DFT results

Formula  Symmetry  Case  Method  Remark  Calculated minimum vertical band gap [eV]  observed
tin dioxide  #164  -  SCAN  -  2.655  SnO2 (P42/mnm): band gap 3.5 eV (n-type electrode)
SiP  R-3m  -  evGW@r²SCAN  -  2.955  SiP (Cmc21): band gap 1.71 eV
Ge₂Si  #164  -0.75% biaxial strain in the (0001) plane  TASK  -  1.133  -
BiLi₅F₈  #12  -  HSE12s+SOC  -  5.733  -
Mg3STe2  P-3m1  +1% biaxial strain in the (10-10) plane  DD-r²SCANH  -  2.470  -
B2CTe  I-42d  -  HSEsol  -  0.920  -
Al₅As₂Sb₃  #119  +1% biaxial strain in the (001) plane  mBJ  doubtful: the run may have ended in a false, metastable or unconverged electronic or spin state  1.503  -
Sr2AlO3H  I4mm  at 6 GPa  HSE06  -  6.076  -